Computed values

Experimentally, Ba0.5Sr0.5TiO3 (alloy, Pm-3m) has an optical gap of 3.2 eV (film, spin-coated at 8000 rpm on Si, annealed at 850 C, Tauc plot from reflectance). r2SCAN meta-GGA gives BaSrTi2O6 (Pmm2) a calculated band gap Eg of 2.26 eV.
GLLB-SC gives PbSi9 (#82) a calculated band gap Eg of 0.89 eV.
PET-OMAD-S (machine-learned potential) gives In3Al5N8 (#156) (+4.5% uniaxial strain along [0001]) a strain energy of 21.58 meV/atom and a stress along the uniaxial loading direction (positive for tension) of 12.83 GPa.
Measurements on Cs2Pb2Br3I3 (alloy, Pnma) find a band gap of 2.17 eV (film, 295 K, optical absorption). HSE06@PBE predicts that Cs2Pb2Br3I3 (Pmm2) has a calculated band gap Eg of 2.14 eV.
Experiment gives Cd3Se3O10 (P21) a band gap of 4.39 eV (298 K, UV-vis diffuse reflectance). HSE06@PBE gives Cd3Se3O10 (#4) a calculated band gap Eg of 4.89 eV.
DFT (PBE) predicts that AgBS2 (#122) has a unit cell dimension a of 5.491 Å, a c-axis length of 8.679 Å, a density of 4.639 g/cc and an average nearest-neighbor distance ⟨dNN⟩ of 2.109 Å.
When ScBO3 (R-3c) at ambient pressure is measured, the volume is 9.93 Å³/atom (diffraction). PET-OMat-S (machine-learned potential) predicts that calcite-type ScBO3 (R-3c) (at 1.5 GPa) has a V/N of 10.2 Å^3/atom.
DFT (PBE) predicts that LiCaNi2Ga2 (#63) has a unit cell dimension a of 9.630 Å, a unit-cell parameter b of 7.902 Å and a c-axis length of 5.139 Å.
Measurements on unstrained Ni (Fm-3m) find a band gap of 0 eV (a metal, no gap). r2SCAN meta-GGA gives hcp nickel (+1.6% uniaxial strain along [1-100]) a calculated band gap Eg of 0.00 eV.
r2SCAN meta-GGA predicts that SnGe (#186) (-1.6% uniaxial strain along [11-20]) (remark: without LO-TO splitting) has a top zone-centre optical mode of 240 cm^-1.
rSCAN predicts that a 2D sheet of Pt3Te2 (remark: doubtful) has a DOS within ~0.2 eV of EF of 0.317 states/eV per atom.
rev-vdW-DF2 predicts that NbReS4 (#187) has a unit cell dimension a of 3.280 Å, a c-axis length of 11.79 Å, a density of 6.155 g/cc, an average nearest-neighbor distance ⟨dNN⟩ of 2.436 Å, a minimum first-shell coordination distance d_min of S of 2.405 Å and a largest S–ligand distance in the first coordination shell of 2.467 Å.